Simulation summary

Crystal  Symmetry  System  measured  Functional  Volume per atom [Å3/atom]
CrWTiHf2N5  Imm2, #44  -  -  PBEsol  10.1
C6H10F6N2Si  P2/c, #13  at 2 GPa  C6H10F6N2Si (P2/c) at ambient pressure: volume = 9.40 Å³/atom (100 K, diffraction)  r2SCAN+rVV10  8.4
Ti2Co2In  P4/mbm, #127  -  -  r2SCAN  14.4
CuSnZn2O4  P2/m, #10  -  -  PBEsol  12.8
A15 V3Si  Pm-3n, #223  -  volume = 13.24 Å³/atom (diffraction)  r2SCAN  12.8
RuPt3  P4/nmm, #129  -  -  BEEF-vdW  15.4
Sr2InBi5  I4/mmm, #139  -  -  PET-OMat-S (machine-learned potential)  32.3
FeSCl7  P1, #1  -  -  r2SCAN+D3(BJ)  26.0
CdNi5  P-62m, #189  -  -  MACE-MPA-0 (machine-learned potential)  12.5
cubic BaZrO3  -  started as Pm-3m  volume = 14.73 Å³/atom (diffraction)  rigid-ion Morse (force field)  14.8
La2Pt3Ag3  Amm2, #38  +1.2% biaxial strain in the (001) plane  -  r2SCAN  21.5
PbCdSn2S4  I4/mmm  -  -  SevenNet-0 (machine-learned potential)  24.4
MgZn4S3Se2  Imm2, #44  -  -  PBEsol  21.1
CaInNO  Pca21, #29  -  -  PBEsol  16.5
Sn3Pb3STe5  Cm, #8  -  -  r2SCAN  33.0
Sn8Ge3C5  Pm, #6  -  -  r2SCAN  19.2